1. monoclinic Ni2K5O6 in C2/m, monoclinic: DFT (r2SCAN) largest atomic moment 1.87 μB, magnetisation 0.00 T, lead of parallel spins over the best other order -4 meV per magnetic atom
2. orthorhombic V3B2O6 in Pnnm, orthorhombic: DFT (r2SCAN) largest atomic moment 2.19 μB, magnetisation 0.00 T, lead of parallel spins over the best other order -108 meV per magnetic atom
3. tetragonal Al8Fe4Ce in I4/mmm, tetragonal: DFT-PBE largest atomic moment 1.53 μB, magnetisation 0.00 T, size of the spin polarisation at Fermi level 0.0 %, lead of parallel spins over the best other order -3 meV per magnetic atom
4. hexagonal Ti6BiS8 in P-6, hexagonal: DFT (r2SCAN) largest atomic moment 0.76 μB, magnetisation 0.00 T, size of the spin polarisation at Fermi level 0.0 %, lead of parallel spins over the best other order -112 meV per magnetic atom
5. hexagonal VKF3 in P6_3/mmc, hexagonal: DFT-PBE largest atomic moment 1.97 μB, magnetisation 0.00 T, lead of parallel spins over the best other order -235 meV per magnetic atom
6. rhombohedral Ni8MnY3 in R-3m, rhombohedral: DFT (r2SCAN) largest atomic moment 3.46 μB, magnetisation 0.35 T, size of the spin polarisation at Fermi level 57 %, lead of parallel spins over the best other order 31 meV per magnetic atom
7. hexagonal Mn4Sb3Te in P-6m2, hexagonal: DFT (r2SCAN) (remark: the magnetic order is undecided) largest atomic moment 4.22 μB, magnetisation 0.00 T, size of the spin polarisation at Fermi level 0.0 %, lead of parallel spins over the best other order -1 meV per magnetic atom
8. NiFe2NbO6 in R3: DFT (r2SCAN) largest atomic moment 3.69 μB, magnetisation 0.78 T, lead of parallel spins over the best other order -69 meV per magnetic atom
9. rhombohedral MnNiO2 in R-3m, rhombohedral: DFT (r2SCAN) largest atomic moment 4.09 μB, magnetisation 0.00 T, lead of parallel spins over the best other order -153 meV per magnetic atom
10. Li2Y2Co15 in P1: DFT (r2SCAN) largest atomic moment 1.90 μB, magnetisation 1.15 T, size of the spin polarisation at Fermi level 52 %, lead of parallel spins over the best other order 59 meV per magnetic atom
11. tetragonal FeLu2S4 in I4_1/amd, tetragonal: DFT (r2SCAN) largest atomic moment 3.39 μB, magnetisation 0.00 T, lead of parallel spins over the best other order -10 meV per magnetic atom
12. hexagonal MnRb2F6: DFT-PBE largest atomic moment 2.39 μB, magnetisation 0.22 T, lead of parallel spins over the best other order 0.0 meV per magnetic atom
13. orthorhombic ReCoO4 in Cmmm, orthorhombic: r2SCAN+U largest atomic moment 2.58 μB, magnetisation 0.00 T, lead of parallel spins over the best other order -30 meV per magnetic atom
14. Rb3NiO2(O2)2 in P-1: r2SCAN+U largest atomic moment 0.77 μB, magnetisation 0.06 T, lead of parallel spins over the best other order -2 meV per magnetic atom
15. rhombohedral SnNiF6 in R-3, rhombohedral: DFT-PBE largest atomic moment 1.67 μB, magnetisation 0.00 T, lead of parallel spins over the best other order -5 meV per magnetic atom
16. cubic Eu3CaS4 in Pm-3m, cubic: DFT (r2SCAN) largest atomic moment 6.78 μB, magnetisation 1.23 T, size of the spin polarisation at Fermi level 89 %, lead of parallel spins over the best other order 16 meV per magnetic atom
17. orthorhombic SnFeLiO4 in Pmc2_1, orthorhombic: r2SCAN+U largest atomic moment 3.98 μB, magnetisation 0.00 T, lead of parallel spins over the best other order -11 meV per magnetic atom
18. monoclinic Mn3F8 in C2/m, monoclinic: r2SCAN+U largest atomic moment 4.14 μB, magnetisation 0.00 T, lead of parallel spins over the best other order -8 meV per magnetic atom
19. triclinic TiFe3O6 in P1, triclinic: r2SCAN+U largest atomic moment 3.95 μB, magnetisation 0.56 T, lead of parallel spins over the best other order -103.6 meV per magnetic atom
20. monoclinic VFe2S4 in Pc, monoclinic: r2SCAN+rVV10 largest atomic moment 3.43 μB, magnetisation 0.00 T, lead of parallel spins over the best other order -215 meV per magnetic atom
21. orthorhombic Ga2Co6Se7S2 in F222, orthorhombic: DFT (r2SCAN) largest atomic moment 2.22 μB
22. Fe3VO6 in R32: r2SCAN+U largest atomic moment 3.92 μB, magnetisation 0.00 T, lead of parallel spins over the best other order -98 meV per magnetic atom
23. La2FeGa10 in I4/mmm: DFT (r2SCAN) largest atomic moment 2.33 μB, magnetisation 0.00 T, size of the spin polarisation at Fermi level 0.0 %, lead of parallel spins over the best other order -28 meV per magnetic atom
24. ScMgSi in Pnma: DFT (r2SCAN) largest atomic moment 0.15 μB, magnetisation 0.06 T, size of the spin polarisation at Fermi level 8 %, lead of parallel spins over the best other order 3 meV per magnetic atom
25. xieite (Cr2FeO4): r2SCAN+U largest atomic moment 3.46 μB, magnetisation 0.00 T, lead of parallel spins over the best other order -29 meV per magnetic atom [experiment: Cr2FeO4 (Fd-3m): saturation moment per atom 0.1143 μB (powder)]
26. jacobsite (Fe2MnO4): r2SCAN+U+rVV10 largest atomic moment 3.98 μB, magnetisation 0.76 T, lead of parallel spins over the best other order -177 meV per magnetic atom [experiment: ordered moment 4.6 μB (spinel, for Mn, 4.2 K, tetrahedral A site, neutron diffraction), saturation magnetisation 0.515 T (spinel, 290 K)]
27. tetragonal VFeK2S4 in P4_222, tetragonal: DFT (r2SCAN) largest atomic moment 3.07 μB, magnetisation 0.00 T, lead of parallel spins over the best other order -1.1 meV per magnetic atom
28. triclinic Cr2MnCuO6 in P1, triclinic: DFT (r2SCAN) largest atomic moment 2.64 μB, magnetisation 0.97 T, size of the spin polarisation at Fermi level 100 %, lead of parallel spins over the best other order 7 meV per magnetic atom
29. tetragonal Pd4Rb3F12 in P4/mmm, tetragonal: DFT (r2SCAN) largest atomic moment 1.19 μB, magnetisation 0.00 T, lead of parallel spins over the best other order -223 meV per magnetic atom
30. ScFeH3 in Cmcm: DFT (r2SCAN) largest atomic moment 1.07 μB, magnetisation 0.00 T, size of the spin polarisation at Fermi level 0.0 %, lead of parallel spins over the best other order -9 meV per magnetic atom
31. orthorhombic NiYLaO4 in Cmc2_1, orthorhombic: r2SCAN+U largest atomic moment 1.61 μB, magnetisation 0.00 T, lead of parallel spins over the best other order -105 meV per magnetic atom
32. orthorhombic FeMnCuTe3 in Imm2, orthorhombic: DFT (r2SCAN) largest atomic moment 4.27 μB, magnetisation 0.00 T, lead of parallel spins over the best other order -132 meV per magnetic atom